- Fe3Zn in P-6m2: r²SCAN atomic volume 11 Å³/atom
- In2Ga2S3Se in R3m: HSE06+D3(BJ) ΔEf -0.7 eV atom⁻¹
- CaAgZnSi2 in I-4m2, (001)-plane biaxial strain: +3%: PET-OMat-S (machine-learned potential) E(ε) − E(0) 12.30 meV per atom, average in-plane stress (tensile positive) 3.353 GPa
- InGa2N3 in Imm2, under 7.5 GPa pressure: r²SCAN atomic volume 12 Å³/atom
- La2Rh2Au in P2/m: PBEsol+DMFT maximum dynamically screened moment of a d shell in the paramagnetic state 0.048 μ_B, maximum instantaneous local moment of a d shell 1.190 μ_B, mass enhancement m*/m 1.058
- WZnAl2 in I4/mmm: PBEsol (remark: without LO-TO splitting) highest phonon wavenumber at q = 0 (without LO–TO splitting) 395 cm⁻¹
- CsGaBr3 in C2/m: PBEsol atomic volume 38 Å³/atom
- Al2TeSe in C2: SevenNet-l3i5 (machine-learned potential) B0 54 GPa
- BaIr2O6 in P-31m: HSE06 ΔEf -1.2 eV atom⁻¹
- Ga2AlP3 in C2221: GW (G₀W₀@r2SCAN) calculated energy band gap 2.3 eV
- TaTi2Mo9 in Immm: r²SCAN average distance from Ti to its 8 nearest neighbors 2.732 Å
- In4SbAs3 in Pm-3m: SCAN+rVV10 density of states within about 0.2 eV of the Fermi energy 0.560 states/eV per atom
- PbCd2ZnSe4 in Pm, -2.4% biaxial strain in the (001) plane: r²SCAN E(ε) − E(0) 6.104 meV per atom, average in-plane stress (tensile positive) -1.496 GPa
- bismuthinite (bismuth(III) sulfide), (100)-plane biaxial strain: -0.75%: rVV10 atomic volume 26 Å³/atom [measured: unstrained Bi2S3 (Pnma): volume = 25.11 Å³/atom (diffraction)]
- Mg2Cd2HgTe5 in R3m, -3.6% biaxial strain in the (0001) plane: AM05 atomic volume 33 Å³/atom
- Al2BP2As in I-4m2, +1% [100] uniaxial strain: r²SCAN E(ε) − E(0) 0.887 meV per atom, axial stress under uniaxial loading (tensile positive) 1.584 GPa
- Ba2AlAsO6 in Fm-3m: r²SCAN calculated energy band gap 1.2 eV
- Ti4CP2N in P-3m1: PET-OMAD-S (machine-learned potential) ΔEf -1.4 eV atom⁻¹
- KAlSeTe in I212121, +2.4% [010] uniaxial strain: PBEsol calculated min. direct gap 2.271 eV
- MgIrAgIn in F-43m: PBEsol (remark: without LO-TO splitting) highest phonon wavenumber at q = 0 (without LO–TO splitting) 257 cm⁻¹
- Hf3NiIr2Cu3Al3 in Imm2: HSE06 calculated energy band gap 0.0 eV
- FeCu4S4 in I-42m, +2% [001] uniaxial strain: LDA total magnetic moment per atom 0.4 Bohr magnetons per atom
- Zn2Ga3AlO8 in R-3m, +3% biaxial strain in (0001), no Poisson relaxation: PBEsol average in-plane stress (tensile positive) 12.08 GPa
- TiPt6Si4 in P-6m2: PET-OMat-S (machine-learned potential) stiffness matrix element C44 42.77 GPa, Poisson's ratio (Voigt–Reuss–Hill average) 0.392, polycrystalline longitudinal sound velocity 4.370 km s⁻¹, transverse elastic wave velocity in the polycrystal 1.839 km s⁻¹, Debye characteristic temperature from elastic data 249.4 K
- HfWN2 in P-6m2: HSE06 (remark: doubtful: it includes the strain energy of another functional's geometry) ΔEf -0.7 eV atom⁻¹
- InGaS3 in Cmc21, (010)-plane biaxial strain: +0.75%: r2SCAN+D3(BJ) maximum first-shell bond length around gallium 2.328 Å, lattice strain Δd/d0 of the (010) planes -0.599 %
- Sn3Ge5 in P-43m: PBEsol (remark: without LO-TO splitting) highest phonon wavenumber at q = 0 (without LO–TO splitting) 241 cm⁻¹
- RuPt in P4/mmm, +4.5% shear strain between [100] and [001]: r²SCAN softest optical mode frequency at q = 0 (negative if unstable) 141.0 cm⁻¹
- rock-salt CsF in Fm-3m, +2.25% biaxial strain in the (001) plane, other dimensions held: vdW-DF2 (remark: doubtful) mh* (harmonic average over directions) 2.148 m_e
- Ti3SbGa2N2 in P3m1: HSE06 atomic volume 16 Å³/atom
- Ti5NbC3N3 in P3m1: PBEsol ΔEf -1.4 eV atom⁻¹
- Na4ZnAs2 in R-3m, (0001)-plane biaxial strain: -0.8%: PBEsol E(ε) − E(0) 0.572 meV per atom, average in-plane stress (tensile positive) -0.439 GPa